First-principles data

HSE06 predicts that Sn2CN4 in Aea2 (+2.4% uniaxial strain along [001]) has a calculated minimum direct band gap of 2.857 eV.

HSE06 gives w-InN a calculated minimum direct band gap of 0.686 eV. Measurements on InN (P63mc) find a band gap of 0.7 eV (photoluminescence).

HSE06 predicts that BaAl2Se2Te2 in Cccm (+2% uniaxial strain along [100], other dimensions held) has a calculated minimum direct band gap of 3.362 eV.

rVV10 predicts that CsPN₂ in Fd3̄m has a calculated minimum direct band gap of 2.115 eV.

rSCAN predicts that BeHgCdS3 in Imm2 has a calculated minimum direct band gap of 1.334 eV.

evGW0@r²SCAN predicts that Ga3Al2AsSb4 in Imm2 (+1.5% uniaxial strain along [010], other dimensions held) has a calculated minimum direct band gap of 1.014 eV.

WC predicts that rutile GeO₂ in P4₂/mnm ((110) biaxial strain, ε = -1.5%) has a calculated minimum direct band gap of 2.088 eV. In experiments on unstrained GeO2 (rutile, P42/mnm), the band gap is 4.68 eV (10 K, optical absorption).

sX-LDA predicts that YSc₂InN₄ in Cmmm ((001)-plane biaxial strain: +1%, cell clamped out of plane) has a calculated minimum direct band gap of 1.617 eV, a strain-induced change in total energy of 3.520 meV atom⁻¹ and a mean in-plane normal stress in the tension-positive convention of 5.005 GPa.